La3CuO2S3 in Pnma by revPBE -> a 14.204 Å, unit-cell edge length b 3.973 Å, lattice parameter c 12.693 Å; vs measured: a = 14.032, b = 3.934, c = 12.521 Å (diffraction, on the paper's own axes)
delafossite CuFeO2 in R-3m by r2SCAN+rVV10 (remark: the highest of several in any direction; with HSE06's ε∞) -> LO phonon frequency at Γ 715 cm^-1
3R-copper aluminum oxide by GGA-PBE -> a 2.882 Å, lattice parameter c 17.094 Å; vs measured: a = 2.858, c = 16.958 Å (delafossite)
rhodochrosite (MnCO3) in R-3c by r2SCANh -> K0 115 GPa; vs measured: bulk modulus = 107 GPa (calcite structure, powder, 300 K, high-pressure energy-dispersive XRD)
chalcopyrite cadmium tin phosphide by HSE -> atomic volume 25 A^3/atom
potassium red bronze (KMo3O9) by revTPSS -> a 15.331 Å, unit-cell edge length b 7.726 Å, lattice parameter c 6.412 Å, crystallographic angle β 92.26 degrees
Ba3Ta2Se9 in No. 14, geometry optimized at the r²SCAN+rVV10 level by G0W0 from HSE06 -> calculated direct gap Eg^dir 2.39 eV; vs measured: band gap = 1.6 eV (monoclinic Ba3TM2Se9 type, powder, 298 K, UV-vis diffuse reflectance)
BeAlSiO4(OH) in P21/c by optB88-vdW -> ΔEf -2.8 eV atom⁻¹; vs measured: formation enthalpy = -2.9169 eV/atom (euclase, 298 K)
Na3MoO4Cl in No. 129 by BLYP -> a 7.646 Å, lattice parameter c 5.450 Å; vs measured: a = 7.494, c = 5.341 Å (296 K, diffraction)
antifluorite diberyllium boride by HSE06+D3 -> K0 160 GPa; vs measured: bulk modulus = 126 GPa (ceramic, ultrasonic velocity)
K3SmGa3B12S12I in No. 182 by revPBE+D3 (remark: 4f levels left out) -> calculated E_gap 2.5 eV; vs measured: optical gap = 2.35 eV (diffuse reflectance)
chalcopyrite lithium indium telluride in No. 122 by DFT-LDA -> a 6.323 Å, lattice parameter c 12.436 Å; vs measured: a = 6.419, c = 12.486 Å (tetragonal)
cadmium chloride in No. 166 by DFT-LDA -> a 3.767 Å, lattice parameter c 17.009 Å; vs measured: a = 3.846 Å (CdCl2 type)
CeNi2Al3 in No. 191 by revTPSS -> net spin moment 0.0 μB/atom
AgInTe2 in I-42d by vdW-DF2 -> atomic volume 39 A^3/atom; vs measured: volume = 33.02 Å³/atom (diffraction)
bismuth niobate in No. 52 by r²SCAN -> cohesive energy (Ec) 5.65 eV atom⁻¹